Computed values

- CaTaO2N in P212121: HSE06+D3 calculated minimum direct band gap 2.80 eV, calculated band-gap energy (incl. SOC) 2.74 eV, volumetric mass density 7.44 g cm⁻³, formation energy with respect to competing phases 15 meV per atom; vs experimental value: CaTaO2N (alloy, Pnma): band gap 2.44 eV; CaTaO2N (perovskite, Pnma): band gap 2.4 eV
- CuInHfS3 in Cmcm: r2SCAN+rVV10 bulk elastic modulus 48 GPa
- LiV3Cu3 in Cmmm, (010) surface: DFT-r2SCAN surface energy σ 0.98 J m-2
- Cd(SH)Br in P63mc, (0001) surface: r2SCAN+rVV10 surface energy σ 0.28 J m-2
- LiMgInF6 in P321: DFT-r2SCAN volumetric mass density 4.17 g cm⁻³, formation energy with respect to competing phases 4 meV per atom, cohesive energy 4.46 eV/atom
- KSrSc6Au8Ge8 in P3: DFT-r2SCAN volumetric mass density 8.78 g cm⁻³, formation energy with respect to competing phases 58 meV per atom, cohesive energy 4.22 eV/atom, density of states at the Fermi level 0.29 per eV per atom
- RbBaBiTeO6 in F-43m: r2SCAN+rVV10 shallow-donor binding energy in the hydrogenic effective-mass approximation 6.4 meV, orbit radius of a donor electron in the hydrogenic model 38.7 Å, static dielectric constant for point-charge screening 29.4
- Hf10Ga3Sn2C6 in P-6m2: DFT-r2SCAN mean surface energy of the equilibrium morphology 1.24 J m-2, Wulff area ratio A_{hkl}/A_total for the dominant form 56 %, particle flatness (Wulff model) 2.29, elongation ratio of the Wulff shape 1, formation energy of a 5-nanometer particle -0.654 eV/atom
- CaLa2ZrO6 in P21/c: DFT-HSE06 cell volume per atom 14.5 Å³ per atom
- CsTh6Zn2Al7Si7As2 in P-6m2, (0001) surface: DFT-r2SCAN surface energy σ 0.38 J m-2
- KY4Ge5 in Pmma: DFT-r2SCAN formation enthalpy -0.80 eV/atom
- Sn(BF4)2 in C2/m: r2SCAN+rVV10 cell volume per atom 11.6 Å³ per atom
- Ba3Bi2(PO4)4 in C2/c: DFT-HSE06 magnetic moment 0.00 μB/atom
- ZnAl3GeN5 in P1: DFT-r2SCAN bulk elastic modulus 200 GPa
- KYbP2O7·2H2O in P21/c: DFT-r2SCAN cell volume per atom 11.7 Å³ per atom
- 27R-SiC in R3m: DD-r2SCANH excess of the smallest direct bandgap over the fundamental bandgap at the DD-r2SCANH level 1.28 eV